Computed values

Calculations on orthorhombic copper zinc germanium selenide (Cu2ZnGeSe4) (Ama2) with DFT-PBEsol yield a volume of 21.5 Å³ per atom. Experiment gives Cu2ZnGeSe4 (I-42m) a volume of 21.73 Å³/atom (diffraction).
Calculations on orthorhombic Zn4SeSTe2 (Fmm2) with Stillinger-Weber (force field) yield a volume of 24.9 Å³ per atom.
Calculations on orthorhombic Cr3Rh13 (Amm2) with DFT-PBEsol yield a volume of 13.2 Å³ per atom.
With vdW-DF3-opt1, we obtain for TaRu2Al5 (I4/mmm) (at 6 GPa) a volume of 14.3 Å³ per atom.
Calculations on monoclinic Ag2ZnSiO4 (Pc) with DFT-r2SCAN yield a volume of 13.0 Å³ per atom. When it is measured, the volume is 12.98 Å³/atom (diffraction).
Calculations on GaB5P6 (P3m1) (+3% biaxial strain in the (10-10) plane) with DFT-PBEsol yield a volume of 13.3 Å³ per atom.
Calculations on tetragonal CaTiPb2O6 (P4mm) ((001) biaxial strain, ε = -0.75%) with PET-OMat-S (machine-learned potential) yield a volume of 15.0 Å³ per atom.
With DFT-PBEsol, we obtain for trigonal barium nickel niobate (Ba3NiNb2O9) (P-3m1) a volume of 13.2 Å³ per atom.
Calculations on Ga8TeSe4S3 (P3m1) (at 2 GPa) with SevenNet-0+D3(BJ) (machine-learned potential) yield a volume of 22.5 Å³ per atom.
Calculations on ZrTi2Si2 (P4/mbm) (-1% uniaxial strain along [001]) with DFT-r2SCAN yield a volume of 16.2 Å³ per atom.
Calculations on orthorhombic Cs2KRbMg2Cd2Sb4 (Fmm2) (uniaxial [100] strain of +2.4%) with DFT-r2SCAN yield a volume of 35.9 Å³ per atom.
Calculations on monoclinic SrTa2As2O11 (Cm) with PET-MAD-S 1.6 (machine-learned potential) yield a volume of 14.6 Å³ per atom.
Calculations on TaRh (Pnma) with DFT-HSE06 yield a volume of 15.7 Å³ per atom.
Calculations on hexagonal SrAuAs (P-6m2) ((0001) biaxial strain, ε = +1.6%) with DFT-PBEsol yield a volume of 24.7 Å³ per atom.
With DFT-PBEsol, we obtain for orthorhombic Hf4InGa (Cmmm) (uniaxial [010] strain of -1.2%) a volume of 20.3 Å³ per atom.
With SG4, we obtain for rhombohedral Zn4Hg3Se3Te4 (R3m) ((0001) biaxial strain, ε = +2%) a volume of 28.9 Å³ per atom.
With DFT-PBEsol, we obtain for cubic HfNb3Co8Al4 (Pm-3m) a volume of 12.9 Å³ per atom.
With r2SCAN+D3(BJ)+SOC, we obtain for hexagonal Zr6SiSb2 (P-62m) a volume of 21.4 Å³ per atom.
With DFT-PBEsol, we obtain for hexagonal SRO (SrRuO3) (P6_3mc) (under an applied pressure of 10 GPa) a volume of 12.0 Å³ per atom. As measured, SrRuO3 (Pnma) at ambient pressure has a volume of 12.08 Å³/atom (diffraction).
With DFT-PBEsol, we obtain for orthorhombic potassium oxide (K2O) (Pnma) a volume of 19.8 Å³ per atom. In the lab, K2O (Fm-3m) shows a volume of 22.22 Å³/atom (diffraction).
Calculations on orthorhombic Mn3Al3SiGe2 (Amm2) with DFT-HSE06 yield a volume of 12.3 Å³ per atom.
With r2SCAN+SOC, we obtain for Mg4IrAuIn2 (P-6m2) a volume of 19.9 Å³ per atom.
Calculations on rhombohedral GeAs2Te4 (R-3m) (R-3m-ordered, unlike-pair fraction 40%) with r2SCAN+rVV10 yield a volume of 27.7 Å³ per atom.
With optPBE-vdW, we obtain for MgSn3PbSe5 (Cm) a volume of 27.6 Å³ per atom.